* CaSrZnN2 (#107): PET-OMat-S (machine-learned potential) volume 18.0 Å³/atom
* NbCu3 (#123): GGA-PBEsol phonon-limited resistivity at 300 K 12.9 μΩ cm
* HfZrGeN (#187): r2SCAN-L formation energy -1.19 eV/atom
* SrO2 (Pa-3): r2SCAN+D3(BJ) formation energy -2.04 eV/atom; vs experiment: SrO2 (I4/mmm): formation enthalpy = -633.4 kJ/mol (298 K)
* BaLa2Mn (#160): LDA (remark: doubtful: it relaxed to a cell whose proportions differ from the given one's by over 8%) density of states within about 0.2 eV of the Fermi level 1.312 states/eV per atom, mean Fermi velocity 2.016 10⁵ m/s, largest spin moment on one atom 0.000 μB
* Ca2AuIn (#123): r²SCAN density 6.275 g/cm³, mean distance to the nearest neighbour 3.180 Å, mean distance from the Au site to its 8 nearest neighbours 3.124 Å
* Sn2S3Te (#12): r2SCAN+D3(BJ) formation energy -0.46 eV/atom
* Al4PAs2Sb (#82): GFN1-xTB (tight binding) shear modulus (Hill average) 27.60 GPa, Young's modulus (Hill average) 73.18 GPa, elastic constant C11 94.57 GPa, elastic constant C12 58.73 GPa, elastic constant C13 58.12 GPa, elastic constant C33 91.56 GPa
* Pt2Ag (P-3m1): HSE calculated band gap 0.00 eV
* V3S5Se (#8): SCAN+rVV10 density of states within about 0.2 eV of the Fermi level 0.484 states/eV per atom
* LaCo5Al2 (#139): r²SCAN net magnetic moment 0.57 μB/atom
* Pd8SnGe (#12): rev-vdW-DF2 (remark: doubtful: it includes the strain energy of another functional's geometry) formation energy -0.18 eV/atom
* Ba2V3O9 (#4), +0.75% uniaxial strain parallel to [001]: r²SCAN longest distance from V to its first shell of neighbours 1.830 Å
* CdZr2N (#166): PET-OMat-S (machine-learned potential) shear modulus (Hill average) 59.22 GPa, Young's modulus (Hill average) 150.1 GPa, elastic constant C11 213.4 GPa, elastic constant C12 58.98 GPa, elastic constant C13 62.39 GPa, elastic constant C33 175.5 GPa
* BaSi2 (#191), +1% uniaxial strain parallel to [11-20]: GGA-PBEsol lowest optical phonon at the zone centre (negative if imaginary) -75.84 cm⁻¹
* Pb4SnSTe4 (#166), under biaxial strain of +1% in the (10-10) plane: HSE calculated smallest direct gap 0.821 eV, energy relative to the unstrained cell 1.462 meV/atom, mean in-plane stress, positive in tension 0.726 GPa
* Cu2SiS3 (#36), under biaxial strain of -3% in the (001) plane: PBE0-1/3 lowest optical phonon at the zone centre (negative if imaginary) 69.90 cm⁻¹
* BaSr2BPO3 (P63mc): r²SCAN volume 20.1 Å³/atom
* Al4AsSb3 (I-42m): MACE-MPA-0 (machine-learned potential) lowest optical phonon at the zone centre (negative if imaginary) 72.12 cm⁻¹
* Pb2TeBrCl (#12): rVV10 bulk modulus 24 GPa
* Ti2BTe (R-3m): r²SCAN formation energy -0.64 eV/atom
* LaYV2O8 (#82), (100) in-plane biaxial strain of -3%, no out-of-plane cell relaxation: r²SCAN calculated band gap 3.21 eV
* Ga3BP3Sb (#38): GGA-PBEsol calculated band gap 0.78 eV
* Ti2SnN (#166): HISS (remark: without LO-TO splitting) highest zone-center phonon frequency 602 cm-1
* Hg2Zn3Se4Te (#160), under biaxial strain of +1% in the (0001) plane: Stillinger-Weber (force field) (remark: without LO-TO splitting) highest zone-center phonon frequency 313 cm-1
* ZnS (#186), -0.5% uniaxial strain parallel to [1-100]: HSE volume 19.9 Å³/atom; vs experiment: unstrained ZnS (16-layer polytype, P63mc): volume = 19.78 Å³/atom (diffraction)
* Na2CdF6 (#225): HSE lowest optical phonon at the zone centre (negative if imaginary) -224.3 cm⁻¹
* SrLaO4 (Cm), +2.25% biaxial strain in the (100) plane, other dimensions held: r²SCAN mean distance to the nearest neighbour 2.023 Å, longest distance from O to its first shell of neighbours 2.624 Å
* Ti4Ta4SiGe3 (Amm2), -2.4% biaxial strain in the (100) plane: MACE-MPA-0 (machine-learned potential) lowest optical phonon at the zone centre (negative if imaginary) -47.82 cm⁻¹
* Al6P3AsSb2 (#156), +1% strain along the [0001] axis, no transverse cell relaxation: PET-MAD-S 1.6 (machine-learned potential) energy relative to the unstrained cell 1.055 meV/atom, uniaxial stress, positive in tension 1.425 GPa
* CaCdZn2Te4 (#160): GGA-PBEsol mean electron effective mass 0.09 m_e
* Ta4Nb4NiPd3 (#107), under an applied pressure of 1.5 GPa: optB88-vdW density of states within about 0.4 eV of the Fermi level 0.782 states/eV per atom